Crystal & Symmetry & Case & experimental value & Method & Result \\
\hline
trigonal ZnO (zinc oxide) & No. 156 & - & ZnO (wurtzite, P63mc): band gap = 3.37 eV & DFT-PBEsol & calculated minimum direct band gap 0.641 eV \\
K2H2S & C2/c & - & - & DFT-HSE06 & calculated minimum direct band gap 4.936 eV \\
rhombohedral Ga$_{4}$AlN$_{5}$ & No. 160 & - & Al0.2Ga0.8N (alloy, wurtzite, P63mc): band gap = 3.88 eV (film, 295 K, optical transmission) & r2SCAN+rVV10 & calculated minimum direct band gap 2.470 eV \\
Cs3TaS2Se2 & Fmm2 & -1% biaxial strain in the (001) plane & - & DFT-HSE06 & calculated minimum direct band gap 3.422 eV; E(ε) − E(0) 0.833 meV/atom; ⟨σ$_{∥}$⟩ (tension positive) -0.341 GPa \\
ZnCd3SeTe3 & R3m & - & - & DFT-HSE06 & calculated minimum direct band gap 0.980 eV; directional harmonic mean hole mass ⟨1/m$_{h}$*⟩⁻¹ 0.235 mₑ \\
rhombohedral Mg$_{3}$Al$_{2}$O$_{6}$ & No. 160 & in the Mg$_{3}$Ga$_{2}$O$_{6}$ lattice & - & DFT-HSE06 & calculated minimum direct band gap 5.060 eV \\
orthorhombic RbSc$_{2}$Br$_{7}$ & No. 65 & - & - & DFT-HSE06 & calculated minimum direct band gap 2.999 eV \\
monoclinic Ca$_{2}$Sn$_{3}$O$_{8}$ & No. 12 & uniaxially strained by +2% along [010], zero transverse strain & - & DFT-PBEsol & calculated minimum direct band gap 2.703 eV \\
SrCaO4 & C2 & +1.5% biaxial strain in the (001) plane & - & DFT-HSE06 & calculated minimum direct band gap 5.579 eV; E(ε) − E(0) 2.405 meV/atom; ⟨σ$_{∥}$⟩ (tension positive) 2.094 GPa \\
rhombohedral SnGeO$_{3}$ & No. 148 & - & - & TASK & calculated minimum direct band gap 4.131 eV \\
monoclinic AgRbBi$_{2}$S$_{4}$ & No. 5 & - & - & optB86b-vdW & calculated minimum direct band gap 1.275 eV \\
CaSr3S4 & P4/mmm & +3% biaxial strain in the (100) plane, other dimensions held & - & r2SCAN+D3(BJ)-ATM & calculated minimum direct band gap 2.905 eV \\